Simulation summary

Formula  Space group  System  expt.  Method  Remark  Result
Si3H  -  2D form, chlorine replacing the outermost hydrogen  -  PBEsol  -  calculated energy gap 0.8 eV
CsNiCl3  P63/mmc  -  C11 = 35.8 GPa (295 K, ultrasonic phase comparison), C13 = 10 GPa (295 K, ultrasonic phase comparison), C33 = 62.5 GPa (295 K, ultrasonic phase comparison)  PET-OMat-S (machine-learned potential)  -  isotropic shear modulus μ (Hill approximation) 6.44 GPa; E_Hill 17.03 GPa; elastic tensor component C11 26.69 GPa; elastic tensor component C12 9.44 GPa; elastic tensor component C13 6.64 GPa; elastic tensor component C33 48.47 GPa
Ge4Bi3SbTe10  #6  -  -  PBE  -  theoretical density 6.331 g/cc; mean distance to the closest neighbouring atom 2.871 angstrom; lattice constant a 9.837 angstrom; lattice constant b 6.077 angstrom; cell parameter along the c axis 10.16 angstrom; angle between the a and c axes of the conventional cell 91.93 degrees
Mg2BeCd2Te5  #8  S_Te defect (site 3 of 5), 1/15 substitution  -  PBE  -  calculated max. energy gap near EF 1.258 eV; calculated energy gap between occupied and unoccupied states 1.258 eV
MgZn4O5  I-4m2  Cl substituting for O (site 3 of 3), 20% Cl  Zn0.8Mg0.2O (alloy, wurtzite, P63mc): optical gap = 3.75 eV (film, 300 K, nominal composition, Mg fraction 0.1725 by EDX, Tauc plot of absorption)  r2SCAN  -  calculated max. energy gap near EF 1.445 eV; calculated energy gap between occupied and unoccupied states 0.000 eV
Sc2In3AlN6  #12  -  -  r2SCAN  -  ΔHf -0.9 eV per atom
InAlPAs  Pmm2  Mg substituting for Al, 1 in 8  -  PET-OMat-S (machine-learned potential)  -  ΔE_sub 0.3 eV
ordered W0.25Mo0.75S2  #187  W_i^{0} defect, 48-atom host supercell, chemical potentials taken from the elemental phases  -  optB86b-vdW  doubtful: it includes the strain energy of another functional's geometry  ΔEf 5.6 eV
GaAl3O6  Cm  neutral O vacancy (site 5 of 6), 30-atom cell  GaAl3O6 (alloy, R-3c): band gap = 7.88 eV (film, XPS energy-loss onset)  RPBE  -  calculated max. energy gap near EF 3.255 eV; calculated energy gap between occupied and unoccupied states 3.255 eV
Cs2Au2Br3Cl3  #42  -  -  PBE  -  ΔHf -1.0 eV per atom
In4Al2As3Sb3  #1  V_As^{0} defect (site 2 of 3), 24-atom host supercell, chemical potentials taken from the elemental phases  -  PBE  -  ΔEf 2.4 eV
ferroelectric LiNbO3  R3c  -  smallest direct gap = 3.9 eV (single crystal, 298 K, direct transition)  HSE06@PBE  -  calculated minimum direct band gap 5.500 eV
VTaC2  #166  Ti_Ta defect, 1/7 substitution  -  PET-MAD-S 1.6 (machine-learned potential)  -  ΔE_sub -0.8 eV
rutile TiO2  P42/mnm  (100) surface, 9.3 Å film  bulk TiO2 (rutile, P42/mnm): smallest direct gap = 3.2 eV  optB86b-vdW  -  calculated minimum direct band gap 2.401 eV
ordered Ga0.25Al0.75N  #6  Zn_Al defect (site 3 of 3), 1/12 substitution  -  PET-OMat-S (machine-learned potential)  -  ΔE_sub 3.8 eV
Ge3Sn  P-4m2  Al substituting for Ge (next to 4 Ge), 16.7% Al  -  LAK  -  DOS near EF (about ±0.4 eV) 0.331 states/eV per atom
GeO  P4/nmm  sheet, 1 layer  -  r2SCAN+rVV10  -  calculated minimum direct band gap 2.762 eV
SrCaW2O8  I-4  -  -  PBEsol  -  mh* (harmonic average over directions) 2.381 m_e
Ni6TlAlN2  #123  Zn_Ni defect (12-fold site), 16.7% Zn substitution  -  PBE  -  DOS near EF (about ±0.4 eV) 0.623 states/eV per atom
Ag2ZnSnO4 (010)  #12  film 4.8 angstroms in thickness  -  PBE  -  mean distance to the closest neighbouring atom 2.009 angstrom; extent of the slab's atomic coordinates along the surface normal 3.393 angstrom; shortest interatomic contact 1.940 angstrom
Hf3TaSSe7  #8  2D form, 1-layer-thick film  -  PBE+D3(BJ)  -  mean distance to the closest neighbouring atom 2.587 angstrom; separation of the outermost nuclei along the surface normal 3.254 angstrom; lattice constant a 6.303 angstrom; lattice constant b 7.261 angstrom
Al7InGa2P10  #6  -  -  HSE03  -  calculated energy gap 2.0 eV
ordered Sc2Se1.5Te1.5  -  2D form  -  HSE06  -  ionization energy 6.0 eV
ScCo6InN2  #123  V_Co^{0} defect (site 2 of 3), 40-atom host supercell, chemical potentials taken from the elemental phases  -  SevenNet-0 (machine-learned potential)  -  ΔEf 0.2 eV